Computed values

[PET-OMat-S (machine-learned potential)] SbB₂As₃ (P6̄m2) (remark: doubtful: it includes the strain energy of another functional's geometry): ΔEf = 0.4 eV/atom
[revPBE] B2 ruthenium aluminide (Pm3̄m): ΔEf = -0.6 eV/atom [expt.: formation enthalpy -120 kJ/mol]
[PW91] HfTi₃O₈ (Cm), -1% (100) biaxial strain (remark: doubtful): electron band mass = 2.18 m_0
[PET-MAD-S 1.6 (machine-learned potential)] GeSi₅N₈ (Pm), +1.5% axial strain in the [010] direction (remark: without LO-TO splitting): highest Γ-point phonon frequency = 1027 cm^-1
[DFT (PBE)] Hf₄AlN₃ (P6₃/mmc) (remark: without LO-TO splitting): highest Γ-point phonon frequency = 536 cm^-1
[GW (G0W0 from PBE)] ε-FeSi (P213), -1.5% uniaxial strain along [111] (remark: doubtful: the step to a band edge, which was taken from another method's bands, may not hold here): calculated Eg = 0.1 eV [expt.: unstrained FeSi (cubic B20, P213): band gap 0.07 eV (single crystal, infrared reflectivity)]
[PBE+D3(BJ)] alpha-quartz SiO2 (P3221), +0.75% biaxial strain in the (11-20) plane: mean atomic volume = 13 Å³ per atom [expt.: unstrained SiO2 (P3121): volume 12.56 Å³/atom (diffraction)]
[DFT-LDA] L10 FeNi (P4/mmm), -3% axial strain in the [110] direction: mean density of states in a window of roughly ±0.2 eV centred on EF = 0.819 states/eV per atom, average vF = 3.594 10⁵ m/s, spin polarization ratio near the Fermi energy = -4.54 %, largest atomic spin magnetic moment = 2.286 μB, elastic strain energy = 4.630 meV per atom, uniaxial stress (tension positive) = -4.469 GPa [expt.: unstrained Fe0.5Ni0.5 (alloy, Fm-3m): ordered moment 2.6 μB (for Fe, neutron diffraction and magnetometry)]